Calculated properties

With GAM, we obtain for cubic rubidium cadmium zinc fluoride Rb2CdZnF6 (space group Fm-3m) a bulk elastic modulus of 62 GPa.
Calculations on tetragonal scandium tantalate (space group I-4m2) with DD-r²SCANH yield a computed smallest valence-to-conduction band gap at the same k-point of 5.437 eV.
With DFT-PBEsol, we obtain for tetragonal Ca4RbP2As (space group P4/mmm) (remark: without LO-TO splitting) a top zone-centre optical mode of 282 cm⁻¹.
In the lab, unstrained TiGe2 (Fddd) shows a volume of 15.97 Å³/atom (diffraction). Calculations on C54 titanium digermanide (space group Fddd) ((001) in-plane biaxial strain of +1%) with PET-MAD-S 1.6 (machine-learned potential) yield an average volume per atom of 16.2 A^3/atom.
With r²SCAN+D3(BJ), we obtain for tetragonal Mg2GaSn intermetallic (space group I4/mmm) (same cell size and shape as Mg2AlSn) an electronic density of states near the Fermi level (within about 0.2 eV) of 0.359 states/eV per atom and a Fermi-surface average of v_F of 13.52 10⁵ m/s.
Calculations on rhombohedral YZrCo3Al intermetallic (space group R3m) with PBEsol+DMFT yield a maximum PM-phase persistent d-shell moment of 0.178 μ_B, a maximum equal-time d-shell moment of 1.445 μ_B and a m*/m_band of 1.308.
In the lab, unstrained SiC (phase not stated) shows a refractive index of 2.6 (at 1550 nm). Calculations on 10H-SiC (space group P3m1) (+1% uniaxial strain along [0001], other dimensions held) with HSE06+BSE yield a refractive index n at 589 nm with electron-hole interaction of 2.646.
With PET-OMat-S (machine-learned potential), we obtain for hexagonal sodium silver indium selenide Na2AgInSe2 (space group P-6m2) a single-crystal elastic constant C11 of 48.97 GPa, a single-crystal elastic constant C12 of 48.80 GPa, a single-crystal elastic constant C13 of 19.03 GPa, a single-crystal elastic constant C33 of 23.74 GPa and a single-crystal elastic constant C44 of 9.74 GPa.
In experiments on Kr (solid, Fm-3m), the band gap is 11.6 eV (single crystal). With ωB97X, we obtain for cubic krypton (space group Pm-3n) a computed smallest valence-to-conduction band gap at the same k-point of 12.78 eV.
With TM, we obtain for Ca4S3Se (space group P4/mmm) (at 1 GPa) a computed electronic band gap of 2.25 eV.
With HSE12, we obtain for B8 beryllium telluride (remark: doubtful: it includes the strain energy of another functional's geometry) an E − E_ZB of 564.8 meV per atom.
Calculations on monoclinic HfCs2Br2I4 (space group C2/m) with DFT-r2SCAN (remark: doubtful) yield a conduction-band effective mass of 1.21 m_0.
With DFT-r2SCAN, we obtain for tetragonal yttrium zirconium carbide Y2ZrC3 (space group I4/mmm) a minimum optical phonon frequency ω_min at the Γ point (imaginary modes negative) of 141.1 cm⁻¹.
With DFT-r2SCAN, we obtain for orthorhombic TaAlPt3 intermetallic (space group Cmcm) (same cell size and shape as TaAlRu3) an average nearest-neighbor distance of 2.559 Å and an average Pt-site bond length (first coordination sphere) of 2.810 Å.
When Ni2SiO4 (Fd-3m) is measured, the formation enthalpy is -2.058 eV/atom (powder, 298.15 K). With DFT-HSE06, we obtain for Ni2SiO4 (space group Fd-3m) a ΔH_f of -2.10 eV per atom.
With r²SCAN+rVV10, we obtain for tetragonal WMoSn intermetallic (space group I4/mmm) an electronic density of states near the Fermi level (within about 0.2 eV) of 0.283 states/eV per atom.
With revPBE0, we obtain for monoclinic YRb2SbTe4 (space group P2/m) a computed smallest valence-to-conduction band gap at the same k-point of 2.452 eV.
With DFT-HSE06, we obtain for orthorhombic Si2Ge3C (space group Imm2) (+0.75% shear deformation between [010] and [100]) (remark: doubtful) a computed smallest valence-to-conduction band gap at the same k-point of 0.640 eV.
With r²SCAN+D3(BJ), we obtain for orthorhombic hafnium tantalum niobium carbide HfTaNbC3 (space group Imm2) (uniaxially strained by -1.5% along [100], zero transverse strain) an electronic density of states near the Fermi level (within about 0.2 eV) of 0.281 states/eV per atom.
Calculations on cubic CrSn4 intermetallic (space group Im-3m) with DFT-r2SCAN yield a ΔH_f of 0.16 eV per atom.
With SCAN, we obtain for cubic Sc3GeO (space group Pm-3m) an electronic density of states near the Fermi level (within about 0.2 eV) of 0.896 states/eV per atom.
With DFT-r2SCAN, we obtain for Cs2SrCaCl6 (space group Fm-3m) (remark: doubtful: two programs disagree under PBEsol) a harmonic mean of the directional hole effective masses of 1.969 m_0.
Calculations on tetragonal gold copper indium telluride AuCuIn2Te4 (space group I-42m) with DFT-PBEsol yield an average volume per atom of 31.0 A^3/atom.
With DFT-PBEsol, we obtain for tetragonal AlInAu2Pd2Ti2 (space group P-4m2) a single-crystal elastic constant C33 of 175.4 GPa, a single-crystal elastic constant C44 of 73.53 GPa, a Poisson's ratio from the Hill-averaged bulk and shear moduli of 0.398, a longitudinal sound velocity v_l (polycrystalline) of 4.333 km/s, a transverse sound velocity v_t of the polycrystalline aggregate of 1.785 km/s and a Debye temperature derived from elastic moduli of 237.9 K.
With DFT-PBEsol, we obtain for tetragonal barium copper oxide BaCu2O2 (space group I41/amd) (+2.25% shear deformation between [001] and [100]) (remark: doubtful) a static relative permittivity of 16.3.
Calculations on tetragonal KMg4SbBi2 (space group P4/mmm) ([001] axis strained uniaxially by +1.6%) with PET-OMAD-S (machine-learned potential) yield an average volume per atom of 30.8 A^3/atom.
With HSE06+BSE, we obtain for tetragonal strontium lead molybdenum oxide SrPbMo2O8 (space group I-4) an E_b (lowest direct exciton) of 1.064 eV, a spectral position of the lowest-energy bright exciton of 3.582 eV and a refractive index n at 589 nm with electron-hole interaction of 2.301.
With DFT-r2SCAN, we obtain for Li2MgHfSe4 (space group P2/m) a minimum optical phonon frequency ω_min at the Γ point (imaginary modes negative) of 60.07 cm⁻¹.
With DFT (LDA), we obtain for tetragonal Si4C3Ge (space group I-42m) ([001] axis strained uniaxially by +1.6%) a strain energy per atom of 2.040 meV per atom and a tension-positive uniaxial stress of 3.678 GPa.
With DFT-r2SCAN, we obtain for rhombohedral Mg2RhIn3 intermetallic (space group R-3m) a computed electronic band gap of 0.00 eV.
Calculations on rhombohedral Sn2SeS3 (space group R-3m) with DFT-r2SCAN yield an average volume per atom of 24.6 A^3/atom.
With HLE16, we obtain for tetragonal Al5P4As (space group I-4) (under 1.5 GPa) a computed smallest valence-to-conduction band gap at the same k-point of 3.112 eV.